Computed values

When N substituting for O (next to 1 Bi) in KBa2BiO5 (Immm) (1 in 20) is calculated with MACE-MPA-0 (machine-learned potential), the substitution energy is 4.7 eV. We ran r2SCAN on InAlS2 (C2/m) and found that its lattice parameter a is 10.61 Å, its b-axis lattice constant is 5.783 Å, its lattice constant c is 6.654 Å, its mass density is 3.355 g cm⁻³, its mean nearest-neighbour distance is 2.361 Å and its lattice angle β of the conventional cell is 93.05 degrees. We ran HSE12s on the Ti3W(001) surface (Cmcm) (t_film = 6.6 Å) and found that its calculated band gap is 0.0 eV. We ran r²SCAN+rVV10 on Au12AgZn3 (P4/mmm) and found that its average DOS within approximately ±0.4 eV of the Fermi level is 0.276 states/eV per atom. We ran HSE06 on the (100) facet of CsGaBr4 (cesium tetrabromogallate) (Pnma) (t_film = 12.2 Å) and found that its ionization potential (IP) is 7.6 eV. We ran HSE06 on the SiGe(110) surface (Fmmm) (H-terminated 12.7 Å slab) and found that its calculated lowest direct band-gap energy E_dir is 1.581 eV. We ran r2SCAN on Ti2TaMo2 (R-3m) and found that its volume per atom is 16 Å³/atom. When an atomically thin sheet of Ta2W2MoS10 (Cm) (2-layer stack) is calculated with r²SCAN+D3(BJ) (remark: doubtful), the WF is 5.7 eV. When the (100) surface of Ga5P2As2Sb (C2) (17.9 Å film) is calculated with r2SCAN, the CBM depth below vacuum is 3.6 eV. We ran r2SCAN on CaZnO2 (Pnma) and found that its average electron effective mass is 0.36 m₀. We ran HSE06 on BaCuBiTe3 (P21/m) and found that its calculated lowest direct band-gap energy E_dir is 1.263 eV. We ran r²SCAN+D3(BJ) on CdCl2 (cadmium chloride) (R-3m) and found that its volume per atom is 25 Å³/atom. Experimentally, it has a volume of 24.94 Å³/atom (diffraction). When the (101) surface of NbRu5Si4 (P4/mmm) (8.6 Å film) is calculated with HSE06, the WF is 4.0 eV. We ran HISS on In6P2As3Sb (P3m1) and found that its average DOS within approximately ±0.4 eV of the Fermi level is 0.350 states/eV per atom. When N incorporated on the As sublattice in SC16 gallium arsenide (on 1 of 16 sublattice sites) is calculated with r2SCAN, the substitution energy is 1.1 eV. We ran LDA on the (001) facet of ZnAs2 (zinc diarsenide) (P4_32_12) (t_film = 9.7 Å) and found that its calculated lowest direct band-gap energy E_dir is 1.401 eV. Experimentally, bulk ZnAs2 (monoclinic, P21/c) has a band gap of 1.05 eV (exciton optical spectroscopy).